DFT results

Ag1 Br6 K2 Mn1 (C2/m), ferromagnetic order by LDA (remark: doubtful: it includes the strain energy of another functional's geometry) → E_f -1.2 eV/atom
C12H8O2S (C2/c), pressurized to 1 GPa by GAM → m_e* 3.56 mₑ
Co1 Ge1 Mn2 (F-43m), pressurized to 12 GPa by LDA → magnetization M 0.7 μB per atom [experimental value: Co1 Ge1 Mn2 (F-43m) at ambient pressure: saturation moment per atom 0.7475 μB (polycrystal, 5 K, SQUID)]
O4 Si1 Ti1 (F-43m) by PBEsol (remark: without LO-TO splitting) → highest Γ-point phonon frequency 1069 1/cm
chalcopyrite CuTlTe2, at the lattice parameters of CuInTe2 by r2SCAN → average nearest-neighbour interatomic distance 2.628 angstrom, average nearest-neighbor distance at the 4-coordinate Tl site 2.877 angstrom
Ir3 Ru3 W2 (P-3m1), at the lattice parameters of Nb2Ir3Ru3 by HSE06 → electronic density of states near the Fermi level (within about 0.4 eV) 0.338 states/eV per atom
Hf3 Sn1 (Pm-3m) by SCAN → E_f -0.3 eV/atom
Cr3 Mn1 Pt12 (Im-3m) by r2SCAN → magnetization M 0.8 μB per atom
C6 Ge6 Si3 Sn1 (Pm), ε_biax = +2% in the (001) plane, all other strains zero by LDA → computed band gap E_g 0.3 eV
Hf1 S5 Se1 Zr1 (Pm) by r²SCAN+D3(BJ) → unit-cell parameter a 5.121 angstrom, b-axis lattice constant 3.628 angstrom, lattice constant c 9.187 angstrom, mass density 4.998 g/cm^3, average nearest-neighbour interatomic distance 2.364 angstrom, angle between the a and c axes of the conventional cell 97.72 °
Sr4SbPBr2 (P21/m) by PET-OMat-S (machine-learned potential) (remark: without LO-TO splitting) → highest Γ-point phonon frequency 253 1/cm
B2 TiPd (Pm-3m) by r2SCAN → cell volume per atom 16 A^3/atom [experimental value: volume 16.08 Å³/atom (diffraction)]
ReAu3Cu (C2/c) by PBEsol → unit-cell parameter a 4.754 angstrom, b-axis lattice constant 14.05 angstrom, lattice constant c 4.766 angstrom, mass density 17.96 g/cm^3, average nearest-neighbour interatomic distance 2.720 angstrom, angle between the a and c axes of the conventional cell 102.5 °
Ca2 Fe1 O6 Pt1 (R-3) by PBEsol → magnetization M 0.4 μB per atom
Mg1 S1 Se1 Zn1 (R3m), -2% isotropic strain within the (10-10) plane by PBEsol → lowest q = 0 optical phonon frequency ν_opt (minus sign if imaginary) 60.69 1/cm
Ag2 I6 Mn1 (Fm-3m) by optB86b-vdW (remark: doubtful: it includes the strain energy of another functional's geometry) → E_f -0.2 eV/atom
In2Ge2O7 (Fd-3m) by GLLB-SC → computed band gap E_g 3.4 eV [experimental value: In2Ge2O7 (C2/m): band gap 4.43 eV]
Au2 In3 Zn1 (Pn-3m) by optPBE-vdW → computed band gap E_g 0.0 eV
Cu4 Fe1 S7 Si2 (C2) by MACE-MPA-0 (machine-learned potential) (remark: not the ground state) → E_f -0.4 eV/atom
O2 Sc1 (C2/m), +2.4% isotropic strain within the (001) plane by r²SCAN+D3(BJ) → cell volume per atom 11 A^3/atom
TlGaSSe (P63mc) by LDA (remark: doubtful: the gap is so narrow that the bands may be crossed or inverted) → computed minimum direct energy gap 0.067 eV
Sn2Si4C3Ge3 (Pmm2), -1% biaxial strain in the (010) plane by TPSS → electronic density of states near the Fermi level (within about 0.4 eV) 0.063 states/eV per atom
O4 Se1 (C2/c) by rVV10 (remark: not the ground state) → cell volume per atom 15 A^3/atom
Fe2 Pt1 Rh5 (I4/mmm) by PET-OMat-S (machine-learned potential) → G_VRH 105.4 GPa, aggregate Young's modulus Y (VRH) 231.7 GPa, elastic modulus C11 264.1 GPa, elastic modulus C12 -28.37 GPa, elastic modulus C13 52.47 GPa, elastic modulus C33 185.8 GPa
C2 Hf1 Ti2 (P6_3/mmc) by PBEsol → unit-cell parameter a 3.135 angstrom, lattice constant c 15.45 angstrom, mass density 7.536 g/cm^3, average nearest-neighbour interatomic distance 2.123 angstrom
P1 Sc2 Se1 (Pmmn) by HSE12 → cell volume per atom 19 A^3/atom
In1 Ni4 Pt1 (P-6m2) by SevenNet-l3i5 (machine-learned potential) → cell volume per atom 13 A^3/atom
P1 Sb3 Ti1 (Pm), uniaxial strain ε = +3% along [010] by PBEsol+DMFT → largest long-lived d-shell local moment in the paramagnetic state 0.337 Bohr magnetons, largest equal-time local magnetic moment of any d shell 1.672 Bohr magnetons, quasiparticle mass enhancement 1.216
Cs1 Na1 S2 Zn1 (C2/c) by vdW-DF2 → m_h* (harmonic average over directions) 0.822 mₑ
SiCl3 (R-3), -2.4% biaxial strain in the (0001) plane, other dimensions held by r²SCAN+D3(BJ) (remark: doubtful) → m_h* (harmonic average over directions) 2.355 mₑ
stishovite (SiO2) (P4_2/mnm) by HSE06+BSE → ground-state direct-exciton binding energy 0.551 eV, n(589 nm) with excitonic effects 1.792 [experimental value: refractive index 1.8 (stishovite); SiO2 (α-quartz, P3121): exciton binding energy 0.6 eV (single crystal, approximate, absorption edge minus first exciton peak)]
C10H22MgN4O16P4 (P-1), pressurized to 4 GPa by rVV10 → longest O bond length in the first coordination shell 1.781 angstrom, volumetric strain -10.70 %